Simulation summary

PET-MAD-S 1.6+D3(BJ) (machine-learned potential) gives Sn3Zr2SSe9 in P3m1 (+3% uniaxial strain along [11-20]) a mean atomic volume of 26.0 Å³ per atom. MACE-MPA-0 (machine-learned potential) predicts that Al₄Zr₂C₅ in R3̄m, rhombohedral has a mean atomic volume of 12.2 Å³ per atom. When Al4Zr2C5 (R3m) is measured, the volume is 11.86 Å³/atom (diffraction).